{"formula": "GeCSi6", "sg": "Cm", "case": "(010) face, film thickness 9.1 Å", "xc": "LDA", "workfunction [eV]": 5.0}
{"formula": "TiNbC", "sg": "P3m1", "case": "(11-20) face, film thickness 7.6 Å", "xc": "PBEsol", "workfunction [eV]": 3.3}
{"formula": "Pd", "case": "(110) face, film thickness 6.9 Å", "measured": "work function 5.2 eV ((110) face)", "xc": "PBEsol", "workfunction [eV]": 4.8}
{"formula": "WMoSi4", "sg": "P2_1/m", "case": "(010) face, film thickness 9.0 Å", "xc": "rSCAN", "workfunction [eV]": 4.3}